DFT results

carobbiite (KF) (at 10 GPa) was studied in DFT-PBE, where its calculated E_gap equals 7.30 eV. When KF (rock salt, Fm-3m) at ambient pressure is measured, the band gap is 10.8 eV (mostly low-temperature values).
rutile ZnF2 (P42/mnm, tetragonal) (+1.6% uniaxial strain along [100], other dimensions held) was studied in HSE06@PBE, where its calculated E_gap equals 6.02 eV. In experiments on unstrained ZnF2 (P42/mnm), the band gap is 7.0 eV.
A two-dimensional (2D) nanosheet of HfSSe (+1.5% biaxial strain in its plane) was studied in DFT (LDA), where its calculated E_gap equals 0.74 eV.
Within WC, CaMgSi (Pnma, orthorhombic) is found to have a calculated E_gap of 0.00 eV. When it is measured, the band gap is 0.26 eV (photoemission).
Within DFT-PBE, HfZr2S6 (I4/mmm, tetragonal) is found to have a calculated E_gap of 0.00 eV.
Mo4MnFeB4 (P4/m, tetragonal) was studied in DFT-r2SCAN, where its calculated E_gap equals 0.00 eV.
Within HSEsol, ordered Ge0.7Si0.3 (R3m, rhombohedral) is found to have a calculated E_gap of 0.98 eV.
Within TPSS, TiMn2 (P63/mmc, hexagonal) is found to have a calculated E_gap of 0.00 eV.